Computed values

ZnTiO₃ (Pna2₁) by rigid-ion Morse (force field) (remark: doubtful) → mean atomic volume 10.0 A^3/atom
W₂MoCo (Fm-3m) by SevenNet-0 (machine-learned potential) → mean atomic volume 14.9 A^3/atom
Ba₂ZrTiO₆ (P4/mmm), P4mm starting geometry by rigid-ion Morse (force field) → mean atomic volume 13.9 A^3/atom
Ga₂SbAs (P3m1), P3m1 ordered phase, 12% dissimilar pairs by PET-OMat-S+D3(BJ) (machine-learned potential) → mean atomic volume 25.9 A^3/atom
Hf₄CN₃ (C2/m), C2/m ordered phase, 46% dissimilar pairs by PET-OMAD-S (machine-learned potential) → mean atomic volume 11.6 A^3/atom
Ge₃Cl₈ (P2₁/c), -0.8% axial strain in the [010] direction by rev-vdW-DF2 → mean atomic volume 24.2 A^3/atom
GeSiO₄ (Cmmm) by PBE+D3 → mean atomic volume 8.9 A^3/atom
Si₄Ge₃ (C2/m) by PBE → mean atomic volume 19.9 A^3/atom
TaNbO4 (P21/c), -3% uniaxial strain along [100] by PBEsol → mean atomic volume 11.6 A^3/atom
RhCo (P-6m2) by vdW-DF → mean atomic volume 13.5 A^3/atom
wurtzite CdSe (P63mc) by BLYP → mean atomic volume 31.2 A^3/atom [lab value: volume 28.05 Å³/atom (diffraction)]
Heusler LiAg₂Sn (Fm-3m) by PBEsol → mean atomic volume 17.4 A^3/atom [lab value: volume 17.90 Å³/atom (293 K, diffraction)]